monoclinic K2Na2TlHg2VS8 in P2, #3 by r2SCAN+rVV10 => ΔEf -0.86 eV atom⁻¹
ZrCuSiAs-type LaZnAsO in P4/nmm by HSE06 hybrid DFT => ΔEf -2.01 eV atom⁻¹
BaCaEr6Co14Si14 in Pmma by r2SCAN meta-GGA => ΔEf -0.72 eV atom⁻¹
cubic MgPdHg2 in Fm-3m, #225 by r2SCAN meta-GGA => ΔEf -0.25 eV atom⁻¹
orthorhombic Ta3Ga2Si4 in Fddd, #70 by r2SCAN meta-GGA => ΔEf -0.37 eV atom⁻¹
triclinic Ti5Ta2N8 in P-1, #2 by GGA-PBEsol => ΔEf -1.66 eV atom⁻¹
monoclinic thorium titanate in C2/c, #15, spin-unpolarized by HSE06 hybrid DFT => ΔEf -3.48 eV atom⁻¹ [observed: ThTi2O6 (C2/m): formation enthalpy -3097 kJ/mol (298 K, oxide melt drop solution calorimetry)]
rhombohedral Na2NiIrO6 in R3, #146 by r2SCAN+U => ΔEf -1.16 eV atom⁻¹
hexagonal Lu2VSi3 in P63/mmc, #194 by r2SCAN meta-GGA => ΔEf -0.56 eV atom⁻¹
tetragonal HfTaMoO6 in P42nm, #102 by r2SCAN+U+rVV10 => ΔEf -3.09 eV atom⁻¹
trigonal Ti7In2SnB6N2 in P3m1, #156 by r2SCAN meta-GGA => ΔEf -1.06 eV atom⁻¹
tetragonal Rb2ZnTe2 in P42/mcm, #132 by r2SCAN+rVV10 => ΔEf -1.00 eV atom⁻¹
L-antimony(III) oxyfluoride by rev-vdW-DF2 => ΔEf -1.83 eV atom⁻¹
orthorhombic ThPo2 in Pnma, #62 by r2SCAN meta-GGA => ΔEf -1.10 eV atom⁻¹
tetragonal La2Mg3Si3O12 in I41/acd, #142 by r2SCAN meta-GGA => ΔEf -3.23 eV atom⁻¹
rhombohedral In3GaTe4 in R3m, #160 by r2SCAN+rVV10 => ΔEf -0.42 eV atom⁻¹